Calculated properties

formula, symmetry, case, method, remark, result, experiment
IrMnMoGe, F-43m, +2% strain applied along the [001] axis, LDA, -, "DOS near EF (about ±0.2 eV) 0.356 states/eV per atom; mean magnitude of the group velocity on the Fermi surface 3.392 10⁵ m/s; spin polarization P close to the Fermi level 31.99 %; highest spin magnetic moment among all atomic sites 2.535 μ_B; magnetocrystalline anisotropy energy (MAE, easy axis positive) 0.043 meV atom⁻¹; MAE per unit volume (positive for easy-axis anisotropy) 0.517 MJ/m³", -
Pt3Pd3Ru2, C222, -, PBEsol, without LO-TO splitting, ω_max(Γ) 238 1/cm, -
CoIn2S4, I-4, -, MACE-MPA-0 (machine-learned potential), -, lowest zone-center optical phonon frequency (negative if imaginary) 81.67 1/cm, -
AlGa4BP4Sb2, Cm, -, r2SCAN, -, ρ 4.474 g/cm³; ⟨dNN⟩ 2.257 Å; lattice parameter a 6.790 Å; lattice constant b 11.66 Å; c lattice constant 6.788 Å; conventional unit-cell parameter β 109.1 degrees, -
GdSCl, P4/nmm, -, B3PW91, -, highest spin magnetic moment among all atomic sites 6.854 μ_B, -
Pb2V6O, P-3m1, -, PBEsol, -, mean atomic volume 14.3 Å3/atom, -
Ni2RhCr, F222, (001) in-plane biaxial strain of -2.4%, PBEsol, doubtful: it relaxed to a cell whose proportions differ from the given one's by over 8%, mean atomic volume 11.2 Å3/atom, -
orthorhombic perovskite magnesium titanium trioxide, Pnma, -, GW (G0W0 from HSE06), -, median photon energy of the optical transitions 8.271 eV, -
Sn4C5, C2/m, -, PBEsol, -, mean atomic volume 14.6 Å3/atom, -
Ni2ZrSb2, I4/mmm, -, PET-OMat-S (machine-learned potential), -, E_form -0.22 eV per atom, -
Mg3STe2, P3m1, -, GAM, -, E_form -0.58 eV per atom, -
Ni3Pt3Fe, R3m, -, PET-OMat-S (machine-learned potential), -, mean atomic volume 13.3 Å3/atom, -
TaCo2Al, Fm-3m, "+1% biaxial strain in the (001) plane, other dimensions held", PBEsol+SOC, -, DOS near EF (about ±0.2 eV) 0.447 states/eV per atom; highest spin magnetic moment among all atomic sites 0.981 μ_B; largest orbital moment magnitude on any atom 0.056 μ_B, unstrained TaCo2Al (Fm-3m): ordered moment 0.75 μB (for Co)
C26H26S2, P-1, under 1 GPa, rVV10, without LO-TO splitting, ω_max(Γ) 3133 1/cm, -
NiMo8, I4/mmm, -, LDA, doubtful: it includes the strain energy of another functional's geometry, E_form 0.13 eV per atom, -
Sn2InAg6, C2/m, -, rMS-RPBEl, -, mean atomic volume 20.6 Å3/atom, -